{"formula": "GeSi", "sg": "Pmma", "case": "(100) biaxial strain, ε = -2.4%", "xc": "PBE", "average volume per atom [A^3/atom]": 21.3}
{"formula": "nickel", "sg": "I4/mmm", "xc": "PBE", "remark": "doubtful", "average volume per atom [A^3/atom]": 10.8, "expt.": "Ni (Fm-3m): volume 10.94 Å³/atom (diffraction)"}
{"formula": "Cs₄S₄Se", "sg": "P-43m", "case": "(111) biaxial strain, ε = +1.5%", "xc": "HSE06@PBE", "calculated E_gap [eV]": 1.98}
{"formula": "Pb₂Sc₂Se₅", "sg": "P-3m1", "xc": "rev-vdW-DF2", "average volume per atom [A^3/atom]": 26.4}
{"formula": "Al8AsPSb6", "sg": "Amm2", "xc": "r2SCAN", "unit-cell parameter a [Å]": 8.542, "lattice parameter b [Å]": 8.523, "c [Å]": 12.03, "density [g cm⁻³]": 3.990, "mean NN distance [Å]": 2.548, "min. P–1NN distance [Å]": 2.413}
{"formula": "Ni2AsBr", "sg": "P-4m2", "case": "+1.2% uniaxial strain along [100]", "xc": "AM05+U", "strain energy per atom [meV/atom]": 0.591, "uniaxial stress (tension positive) [GPa]": 0.989}
{"formula": "Mg₂SSe", "sg": "P3m1", "case": "+1% axial strain in the [0001] direction", "xc": "PBE", "calculated lowest direct bandgap [eV]": 2.828}
{"formula": "AuGaCl4", "sg": "C2/m", "xc": "PBE+D3(BJ)", "conduction-band effective mass [m_e]": 0.43}
{"formula": "LiNbS3", "sg": "R-3", "case": "+1.5% uniaxial strain along [1-100]", "xc": "HSE06@PBE", "calculated E_gap [eV]": 1.89}
{"formula": "C₈GeSi₇", "sg": "P3m1", "xc": "HSE06@PBE", "calculated E_gap [eV]": 2.89}
{"formula": "Ta2SnTiO8", "sg": "I-42m", "xc": "PBE+U", "calculated lowest direct bandgap [eV]": 0.728}
{"formula": "iron tetraboride", "sg": "Pnnm", "xc": "PBEsol", "d_max from Fe to its first coordination shell [Å]": 2.233}